Computed values

* cubic perovskite CsHgF3 (Pm-3m): GW (G0W0 from LDA) theoretical minimum direct band gap 5.029 eV
* SrZrPd4Ga4 (P4mm): PBE electronic density of states near the Fermi level (within about 0.2 eV) 0.590 states/eV per atom
* NiC6 (P6/mmm, #191): LDA enthalpy of formation 0.33 eV per atom
* TiTaVSi6 (P2, #3), -3% (001) biaxial strain, out-of-plane dimension fixed: AM05 electronic density of states near the Fermi level (within about 0.2 eV) 0.263 states/eV per atom, total energy per atom referenced to zero strain 41.20 meV/atom, mean biaxial stress (tension positive) -17.43 GPa
* CdZn4S5 (R3m): PBE+D3(BJ) theoretical minimum direct band gap 1.664 eV [lab value: CdZn4S5 (alloy, F-43m): band gap = 3.25 eV (film, 190 nm, optical absorption)]
* NiMo (P-6m2): PBEsol (remark: without LO-TO splitting) highest optical phonon frequency at Γ 262 cm-1
* CuAlO2 (P4/mmm): PBEsol electronic density of states near the Fermi level (within about 0.2 eV) 0.274 states/eV per atom, avg. Fermi velocity v_F 1.802 10⁵ m/s
* TiNF (F-43m): vdW-DF-C09 enthalpy of formation -2.26 eV per atom
* Sc2YAlN4 (P4/mmm, #123): PET-OMAD-S (machine-learned potential) minimum optical phonon frequency ω_min at the Γ point (imaginary modes negative) -186.9 cm-1
* AlSc2N3 (P-3m1): MACE-MPA-0 (machine-learned potential) Voigt–Reuss–Hill shear modulus 142.6 GPa, Hill-averaged Young's modulus 350.1 GPa, C11 421.9 GPa, C12 131.4 GPa, C13 86.74 GPa, C33 471.2 GPa
* TaTiN2 (P-6, #174): RPBE electronic density of states near the Fermi level (within about 0.4 eV) 0.355 states/eV per atom
* Co2NiPt (I4/mmm, #139), at the lattice parameters of Co2NiCu: PBEsol mean nearest-neighbor separation 2.426 Å, mean Pt-site bond distance (CN = 12) 2.469 Å
* pyrochlore yttrium hafnate, -3% (001) biaxial strain, out-of-plane dimension fixed: PBEsol mean nearest-neighbor separation 2.074 Å, minimum distance from Y to its nearest neighbors 2.204 Å, d_max from Y to its first coordination shell 2.417 Å
* Zr3Si3N8 (C2, #5): r2SCAN cell parameter a 9.321 Å, unit-cell parameter b 7.370 Å, c lattice constant 6.676 Å, density ρ 4.686 g cm⁻³, mean nearest-neighbor separation 1.798 Å, conventional unit-cell parameter β 133.4 degrees
* AuCuSn2 (Pmma), -1.5% uniaxial strain along [010]: PBE electronic density of states near the Fermi level (within about 0.2 eV) 0.363 states/eV per atom, total energy per atom referenced to zero strain 0.823 meV/atom, uniaxial tensile stress (negative in compression) -0.769 GPa
* Tb3FeB7 (Cmcm, #63): PBE enthalpy of formation -0.57 eV per atom
* HfTi4Nb2N7 (R3m, #160): PBE electronic density of states near the Fermi level (within about 0.4 eV) 0.414 states/eV per atom
* WSTe (R3m), on the lattice of ReSTe: PBE+D3(BJ) mean nearest-neighbor separation 2.509 Å, mean W-site bond distance (CN = 3) 2.407 Å
* Ta3Nb2C5 (I4/mmm): PBE volume per atom 11.2 A^3/atom
* GeHf5N8 (I-4): PBE cell parameter a 7.568 Å, c lattice constant 7.251 Å, density ρ 8.613 g cm⁻³, mean nearest-neighbor separation 1.991 Å, minimum distance from Hf to its nearest neighbors 2.039 Å, d_max from Hf to its first coordination shell 2.115 Å
* Sr2ZrRuO6 (P4/mmm, #123): r2SCAN+rVV10 near-E_F spin polarization -86.04 %
* selenium (P3121, #152): PBE+D3 total energy with respect to the C2/m structure -102.3 meV/atom
* CaCu5-type LaCo5, +1% axial strain in the [1-100] direction: LDA magnetization M 1.08 μ_B/atom [lab value: unstrained LaCo5 (CaCu5 type, P6/mmm): saturation moment per atom = 1.18 μB (4.2 K)]
* Au2CuSn3 (C2/m, #12), biaxial ε_∥ = +1%, (001) plane: LDA theoretical band gap 0.00 eV